bismuth oxyiodate (BiO(IO3)) (#29)
functional: r2SCAN, static, by perturbation theory
largest zero-frequency second-harmonic coefficient d for co-polarized fields: 15.48 pm/V
powder average of the second-order non-linear coefficient d at zero frequency: 9.06 pm/V

BaGa2SiSe6 (#1)
functional: r2SCANh
calculated E_gap: 3.25 eV
experiment: BaGa2SiSe6 (alloy, R3): band gap = 2.88 eV

BaZnAsF (#129)
functional: r2SCAN
ΔEf: -2.09 eV/atom

Ba2MnS3 (Pnma)
functional: r2SCAN+rVV10
density: 4.39 g/cm3
energy above the convex hull of competing phases: -14 meV atom⁻¹
cohesive energy of the solid: 4.90 eV/atom